- B-V2O5 in C2/c, Mo substituting for V, 1 in 12: B3PW91 computed widest band gap in the vicinity of the Fermi level 1.560 eV, cell spin magnetic moment 1 μB, largest local spin magnetic moment μ<sub>spin</sub> 0.763 μB [experimental value: undoped V2O5 (Pmmn): band gap = 2.4 eV]
- tetragonal LiMgBN<sub>2</sub> in I-4m2, No. 119, (100) surface, d<sub>slab</sub> = 7.6 Å: r²SCAN computed E<sub>g</sub> (direct) 2.947 eV
- La3YNi8 in Cm: HSE12s density of states N(E) averaged over approximately E<sub>F</sub> ± 0.4 eV 0.406 states/eV per atom
- monoclinic Ga<sub>4</sub>AlN<sub>3</sub>P<sub>2</sub> in C2, No. 5: PBEsol lowest zone-center optical phonon frequency (negative if imaginary) 140.5 cm-1
- monoclinic SnGeS<sub>3</sub> in P2<sub>1</sub>/c, No. 14: r²SCAN+rVV10 cell parameter a 7.311 angstrom, length of lattice vector b 10.12 angstrom, lattice constant c 6.854 angstrom [experimental value: b = 10.22, c = 6.873 Å (on the paper's own axes)]
- rock-salt ScS in Fm-3m, No. 225: MS-PBEl density of states N(E) averaged over approximately E<sub>F</sub> ± 0.4 eV 0.527 states/eV per atom
- tetragonal SrGaAlS<sub>4</sub> in P4/nbm, No. 125, (100) surface, d<sub>slab</sub> = 11.0 Å: LAK ionization energy 6.79 eV
- orthorhombic Rb<sub>3</sub>Na<sub>6</sub>Sb<sub>2</sub>AsO<sub>12</sub> in I222, No. 23: r²SCAN average bond length from As to its 4 closest atoms 1.712 angstrom
- monoclinic NbTi<sub>2</sub>SiC<sub>4</sub> in Pm, No. 6: r²SCAN (remark: doubtful: a reported test of magnetic order or of stability may not show what is said of it) cell parameter a 6.353 angstrom, length of lattice vector b 3.324 angstrom, lattice constant c 8.881 angstrom
- RaAg2SiSe4 in I222: PBEsol formation energy from the elements -0.74 eV atom⁻¹
- orthorhombic In<sub>2</sub>AlSb<sub>3</sub> in Pmmn, No. 59, (100) surface, d<sub>slab</sub> = 10.0 Å: PBEsol computed bandgap 0.00 eV
- M-YTaO<sub>4</sub>, Nb replacing Y (Nb<sub>Y</sub>), 1 out of 4: PBEsol+SOC cell spin magnetic moment 1.993 μB, largest local spin magnetic moment μ<sub>spin</sub> 1.479 μB, largest single-atom μ<sub>orb</sub> (magnitude) 0.079 μB
- monoclinic MoVPt<sub>2</sub>Se<sub>8</sub> in P2, No. 3: PBEsol+DMFT largest local d moment surviving at long times in the paramagnet 0.972 μB, largest equal-time local magnetic moment of any d shell 2.039 μB, effective mass enhancement 1.923
- trigonal Hf<sub>4</sub>S<sub>3</sub>Se<sub>4</sub>Te in P3m1, No. 156, Zr replacing Hf (Zr<sub>Hf</sub>) (site 2 of 4), 25% Zr doping: rVV10 density of states N(E) averaged over approximately E<sub>F</sub> ± 0.4 eV 0.225 states/eV per atom
- tetragonal Y<sub>2</sub>Ni<sub>4</sub>GeAs<sub>3</sub> in P-4m2, No. 115, neutral missing Ni atom (v<sub>Ni</sub>) (site 1 of 3), 30-atom host supercell, chemical potentials taken from the elemental phases: HSE06 (remark: doubtful: it includes the strain energy of another functional's geometry) formation energy E<sub>f</sub> 0.87 eV
- AgCuAu2Sn2 in Cmme, (110) surface, 8.0 Å film: HISS density of states N(E) averaged over approximately E<sub>F</sub> ± 0.2 eV 0.319 states/eV per atom
- Ti2WB2, (100) film, about 9 Å thick (on the ordered crystal's own axes): HSE06 computed bandgap 0.00 eV
- cubic Cd<sub>3</sub>PbS<sub>4</sub> in Pm-3m, No. 221: r²SCAN density of states N(E) averaged over approximately E<sub>F</sub> ± 0.4 eV 0.104 states/eV per atom
- monoclinic LiSeAsS in Pm, No. 6, neutral antisite As on the Se sublattice (As<sub>Se</sub>), 48-atom supercell: r²SCAN mean outward relaxation of the nearest neighbours around the defect -0.059 angstrom, largest atomic shift in the host crystal 0.128 angstrom
- Ta4CoP in P4/mcc, (101) surface, 5.7 Å film: HSEsol (remark: doubtful: it includes the strain energy of another functional's geometry) γ<sub>surf</sub> 2.97 J m-2
- NiVO4 in C2/m, (001) surface, 6.0 Å film: HSE06 largest local spin magnetic moment μ<sub>spin</sub> 1.008 μB
- Ta2W2SSe7 in P3m1, neutral W vacancy (next to 6 Se), 48-atom cell, from the pure elements: vdW-DF3-opt2 (remark: doubtful: it includes the strain energy of another functional's geometry) formation energy E<sub>f</sub> 4.59 eV
- tetragonal Ag<sub>2</sub>Cu in P4/nmm, No. 129, Pt replacing Ag (Pt<sub>Ag</sub>) (13-fold site), 1 out of 16: r²SCAN+SOC ΔE<sub>sub</sub> -0.44 eV
- monoclinic Ge<sub>2</sub>SSe in Cm, No. 8, neutral antisite S on the Se sublattice (S<sub>Se</sub>) (site 2 of 4), 48-atom supercell: HSE06 computed widest band gap in the vicinity of the Fermi level 0.470 eV, computed energy of the lowest unoccupied state relative to the highest occupied state 0.470 eV [experimental value: undoped Ge2SSe (alloy, Pnma): band gap = 1.28 eV (optical absorption)]
- Ca2MgZn4Ge3 in P-4m2: r²SCAN cell parameter a 4.166 angstrom, lattice constant c 11.10 angstrom
- CeCu2Si2, film, in (100) orientation,, roughly 8 Å in thickness, outermost Ce sites occupied by Nd: PBEsol net spin moment 0.39 μB per atom
- hexagonal KCrO<sub>2</sub> in P6<sub>3</sub>/mmc, No. 194, neutral missing Cr atom (v<sub>Cr</sub>), 32-atom supercell: TM (remark: not the ground state) cell spin magnetic moment 18 μB, largest local spin magnetic moment μ<sub>spin</sub> 2.776 μB
- tetragonal CuGaSiSe<sub>4</sub> in I-4, No. 82, neutral interstitial Li atom (Li<sub>i</sub>), 35-atom host supercell, chemical potentials taken from the elemental phases: r²SCAN formation energy E<sub>f</sub> -0.16 eV
- RbNbAsO5Cl in P4/nmm: MACE-MPA-0 (machine-learned potential) formation energy from the elements -2.05 eV atom⁻¹
- tetragonal AuAg<sub>5</sub> in P4/mmm, No. 123, (110) surface, d<sub>slab</sub> = 6.1 Å: HISS (remark: doubtful) electron work function 4.27 eV
- hexagonal V<sub>4</sub>C<sub>2</sub>PS in P-6m2, No. 187, (11-20) surface, d<sub>slab</sub> = 7.6 Å: LDA density of states N(E) averaged over approximately E<sub>F</sub> ± 0.2 eV 0.783 states/eV per atom
- tetragonal SnGeSi<sub>14</sub> in I-4m2, No. 119: HSE06 computed widest band gap in the vicinity of the Fermi level 0.781 eV, computed energy of the lowest unoccupied state relative to the highest occupied state 0.781 eV